crystal & symmetry & system & method & remark & volume [Å³/atom] & measured \\
\hline
wurtzite GaP & P63mc & -0.8% uniaxial strain along [11-20] & MS1 & - & 20.5 & unstrained GaP (F-43m): volume = 20.24 Å³/atom (diffraction) \\
rhombohedral In6WO12 & R-3, #148 & -1.5% biaxial strain in the (0001) plane & r²SCAN & - & 12.1 & unstrained In6WO12 (R-3): volume = 12.19 Å³/atom (diffraction) \\
orthorhombic K2AuBi & Cmcm, #63 & - & DFT-LDA & - & 32.0 & - \\
hexagonal Cr3N & P6322, #182 & -4.5% biaxial strain in the (0001) plane & GGA-PBEsol & - & 9.4 & - \\
RuSn2 & I4/mcm & +1% biaxial strain in the (110) plane & BEEF-vdW & - & 20.6 & unstrained RuSn2 (I4/mcm): volume = 19.37 Å³/atom (diffraction) \\
hexagonal Zr3IrGa5 & P-62m, #189 & - & GGA-PBEsol & - & 17.0 & - \\
orthorhombic Sr4SeS3 & Cmmm, #65 & - & LDA+SOC & - & 26.5 & - \\
Si4GeSn3 & Pmm2 & at 0.5 GPa & HSE & - & 25.2 & - \\
orthorhombic Sr2Ru4Si3Ge & Amm2, #38 & - & MACE-MPA-0 (machine-learned potential) & - & 19.3 & - \\
CaC2-type barium peroxide & - & -3% biaxial strain in the (110) plane & PET-OMat-S (machine-learned potential) & - & 16.6 & unstrained BaO2 (I4/mmm): volume = 16.33 Å³/atom (diffraction) \\
D022 VNi3 & - & -0.8% uniaxial strain along [001] & GGA-PBEsol & - & 10.7 & unstrained VNi3 (I4/mmm): volume = 11.31 Å³/atom (diffraction) \\
monoclinic lithium zirconate & C2/c, #15 & - & r²SCAN & - & 11.9 & - \\
trigonal GaAl7As8 & P3m1, #156 & - & r2SCAN+rVV10 & - & 22.7 & - \\
tetragonal InGaN2 & P-4m2, #115 & +2% biaxial strain in the (100) plane & PET-OMat-S (machine-learned potential) & - & 14.2 & - \\
triclinic Cs2KLa3Te5Se & P1, #1 & - & PET-MAD-S 1.6 (machine-learned potential) & - & 41.0 & - \\
triclinic CoNbVO6 & P1, #1 & - & HSE & - & 12.2 & - \\
Rb2CaI3Cl & Immm & - & GGA-PBEsol & - & 42.2 & - \\
CrSi2-type tantalum digermanide & - & - & HSE & - & 16.0 & volume = 15.79 Å³/atom (diffraction) \\
tetragonal Ag2CdPbTe4 & I-42m, #121 & - & PET-OMat-S (machine-learned potential) & - & 35.7 & - \\
tetragonal AgCoPd2As2 & P-4m2, #115 & - & HISS & doubtful & 16.3 & - \\
beta-PdCu & - & - & LAK & - & 14.3 & volume = 13.34 Å³/atom (diffraction) \\
rhombohedral InGa2Al & R-3m, #166 & - & GGA-PBEsol & - & 19.5 & - \\
orthorhombic PbHg4Se5 & Imm2, #44 & - & r²SCAN & - & 31.3 & - \\
WSe3 & Pm-3m & - & DFT-LDA & - & 28.8 & - \\
trigonal cesium hexachloroplumbate(IV) & P-3m1, #164 & - & r2SCAN+rVV10 & - & 30.6 & Cs2PbCl6 (Fm-3m): volume = 31.38 Å³/atom (diffraction) \\
greenockite (cadmium sulfide) & - & - & PBEsol+D3 & - & 24.2 & volume = 25.12 Å³/atom (diffraction) \\
monoclinic K2Li2PtO4 & C2/m, #12 & - & r2SCAN+D3(BJ)-ATM & - & 11.9 & - \\
InVO4 & F-43m & - & vdW-DF2 & - & 28.5 & InVO4 (Cmcm): volume = 13.53 Å³/atom (diffraction) \\
orthorhombic SrNi2Zn2 & Fmmm, #69 & - & BEEF-vdW & - & 18.4 & - \\
tetragonal In2SnS & I-42d, #122 & -1.5% biaxial strain in the (001) plane & GGA-PBEsol & - & 30.1 & - \\
orthorhombic La2IrNi2 & Immm, #71 & - & vdW-DF-C09 & - & 18.9 & - \\
orthorhombic selenium dioxide & Ama2, #40 & - & SevenNet-l3i5 (machine-learned potential) & doubtful: it relaxed to a cell whose proportions differ from the given one's by over 8% & 16.9 & SeO2 (P42/mbc): volume = 14.75 Å³/atom (286 K, diffraction) \\